mBJ run on InGa4N5 (indium gallium nitride) [Cm] finished: computed band gap = 2.16 eV [lab value: InGa4N5 (alloy, P63mc): band gap 2.58 eV (film, 51 nm, band-edge photoluminescence peak)]
HSE06 hybrid DFT run on Pb2CdBeS4 (lead cadmium beryllium sulfide) [P3m1], cell parameters taken from Pb2CdBeSe4 finished: computed band gap = 1.62 eV
r2SCAN meta-GGA run on Mg2ZnBN3 [P63/mmc], under biaxial strain of -2.25% in the (0001) plane finished: computed band gap = 1.33 eV
vdW-DF-cx run on alpha-gallia [R-3c], under biaxial strain of +1.2% in the (10-10) plane finished: computed band gap = 2.57 eV [lab value: unstrained Ga2O3 (α, corundum, R-3c): band gap 5.1 eV]
r2SCAN meta-GGA run on β′-TaRu, under an applied pressure of 4 GPa finished: computed band gap = 0.00 eV
HISS run on ZrFe5B2 [Immm], no spin finished: computed band gap = 0.00 eV
TM run on cobalt monoboride [Pnma] finished: computed band gap = 0.00 eV [lab value: band gap 0 eV (a metal, no gap)]
GLLB-SC run on Ba2GaO3Br [P4/nmm], under an applied pressure of 9 GPa finished: computed band gap = 4.31 eV
r2SCAN+SOC run on intermetallic PdPt3In4 [Im-3m] finished: computed band gap = 0.00 eV
DFT (PBEsol) run on Sc3S2 (scandium sulfide) [R-3m], under biaxial strain of -3% in the (10-10) plane finished: computed band gap = 0.00 eV
DFT (PBEsol) run on Ti3Ge (titanium germanide) [Pm-3n] finished: computed band gap = 0.00 eV
HSE06 hybrid DFT run on Sn3HfO8 (tin hafnium oxide) [C222], cell parameters taken from Sn3GeO8 finished: computed band gap = 4.95 eV
r2SCANh run on lead borophosphate [P3121], under an applied pressure of 3 GPa finished: computed band gap = 6.03 eV
WC run on LiAg2SbSe4 [P-42m] finished: computed band gap = 0.63 eV
HSE06 hybrid DFT run on Si2CP4 [Aea2] finished: computed band gap = 0.51 eV
HSE06 hybrid DFT run on Sr2Pb4O4BrCl3 [P1] finished: computed band gap = 3.37 eV